Calculated properties

According to r2SCAN, In2Ga5P5Sb2 [R3m] (at 1 GPa) has a volume of 23.8 Å³ per atom.

According to r2SCAN, HfNi2Al5 [I4/mmm] ((001) in-plane biaxial strain of -4.5%) has a volume of 13.4 Å³ per atom.

According to PBEsol, Ca2FeO3Cl [P4/nmm] ((001) in-plane biaxial strain of +1%) has a volume of 14.0 Å³ per atom. Experiment gives unstrained Ca2FeO3Cl (P4/nmm) a volume of 14.44 Å³/atom (diffraction).

At the rev-vdW-DF2 level, AgCuSe6 [C2/m] ((100) in-plane biaxial strain of -2%) shows a volume of 23.9 Å³ per atom.

According to Stillinger-Weber (force field), CdHg3Zn3Te7 [R3m] ((0001) in-plane biaxial strain of -1.2%) has a volume of 30.9 Å³ per atom.

At the SevenNet-l3i5 (machine-learned potential) level, ordered Sr0.8Ca0.2Te [R-3m] shows a volume of 36.9 Å³ per atom.

According to SevenNet-0 (machine-learned potential), Sr4PbO5 [I4] has a volume of 17.9 Å³ per atom.

According to PET-OMat-S (machine-learned potential), LaMnSb2 [P4/nmm] has a volume of 26.1 Å³ per atom.

At the HSE06 level, Ba4Hf3O10 [I4/mmm] (under uniaxial strain of -3% in the [001] direction) shows a volume of 15.0 Å³ per atom.

At the PBEsol level, Mn2Rh3Sb [P-3m1] ((0001) in-plane biaxial strain of +3%) shows a volume of 15.2 Å³ per atom.

At the vdW-DF3-opt1 level, Zn2HgP6F6 [C2/m] shows a volume of 15.7 Å³ per atom.

At the r2SCAN+D3(BJ) level, MgAu2F12 [P-4m2] shows a volume of 15.0 Å³ per atom.